DFT results

TiBaOF4 in Pbcm by DFT (r2SCAN) => volume 14 Å³ per atom [observed: volume = 14.02 Å³/atom (diffraction)]